Calculated properties

We ran HSE06 on the (11-20) surface of BaAgAs in P63/mmc (6.8 Å film) and found that its theoretical smallest direct gap is 0.517 eV.
We ran HSE06@PBE on the ferroelectric orthorhombic hafnium(IV) oxide(010) surface (10.1 Å film) and found that its theoretical smallest direct gap is 5.309 eV. In the lab, bulk HfO2 (monoclinic, P21/c) shows a smallest direct gap of 5.61 eV (powder, 300 K, diffuse reflectance).
When MgZnO2 in P4/mmm, #123 is calculated with HSE06@PBE, the theoretical smallest direct gap is 4.899 eV. When MgZnO2 (alloy, P63mc) is measured, the band gap is 4.5 eV (film).
We ran HSE06@PBE on LaNbO4 in I41/a and found that its theoretical smallest direct gap is 6.299 eV. When LaNbO4 (monoclinic fergusonite, C2/c) is measured, the band gap is 4.35 eV (powder, UV-vis diffuse reflectance).
When a sheet of WSSe in P3m1 (4 layers) is calculated with vdW-DF-cx (remark: doubtful: the gap is so narrow that the bands may be crossed or inverted), the theoretical smallest direct gap is 0.768 eV. In experiments on WSSe (alloy, P63/mmc), the optical gap is 1.77 eV (1 layer, micro-photoluminescence peak).
When the TlYS2(11-20) surface in R-3m, #166 (4.0 Å film) is calculated with r2SCAN, the theoretical smallest direct gap is 2.900 eV.
We ran r2SCAN on the ZrSiC2(11-20) surface in R3m, #160 (9.9 Å film) and found that its theoretical smallest direct gap is 1.105 eV.
We ran HSE06@PBE on a (001) film of gallium mononitride (GaN) (about 8 Å thick, with Al for the outermost Ga) and found that its theoretical smallest direct gap is 3.679 eV.
We ran PW91 on the Sc2AlN3(10-10) surface in P-3m1, #164 (8.1 Å film) and found that its theoretical smallest direct gap is 0.844 eV.
We ran HSE06@PBE on the LiInAsCl(11-20) surface in R3m, #160 (8.4 Å film) and found that its theoretical smallest direct gap is 2.327 eV.
We ran HSE06@PBE on a sheet of CdTeMoO6 in P-421m (2 layers) and found that its theoretical smallest direct gap is 4.727 eV. Measurements on bulk CdTeMoO6 (tetragonal, P-421m) find a band gap of 3.59 eV.
We ran HSE06@PBE on the HgTeWO6(100) surface in P-42_1m, #113 (5.3 Å film) and found that its theoretical smallest direct gap is 4.428 eV.
We ran HSE06@PBE on the (100) surface of GaAlN2 in Pmn21 (9.4 Å film) and found that its theoretical smallest direct gap is 3.746 eV.
We ran PBE on the (11-20) surface of InScZnO4 in R3m (5.1 Å film) and found that its theoretical smallest direct gap is 1.790 eV.
We ran HSEsol on the (11-20) surface of akimotoite (MgSiO3) in R-3 (4.7 Å film) and found that its theoretical smallest direct gap is 5.681 eV. Experimentally, bulk MgSiO3 (enstatite, Pbca) has a band gap of 8.8 eV (300 K, normal-incidence specular reflectance).
When the Ga2AlSbAs2(11-20) surface in P3m1, #156 (6.2 Å film) is calculated with PBEsol (remark: doubtful: the gap is so narrow that the bands may be crossed or inverted), the theoretical smallest direct gap is 0.266 eV.